Na3B20 (Cmmm) was studied in r²SCAN, where its atomic volume equals 9.5 Å3/atom. When it is measured, the volume is 9.62 Å³/atom (diffraction).
Sc2Fe2Ge2C (C2/m) was studied in r²SCAN, where its atomic volume equals 14.8 Å3/atom.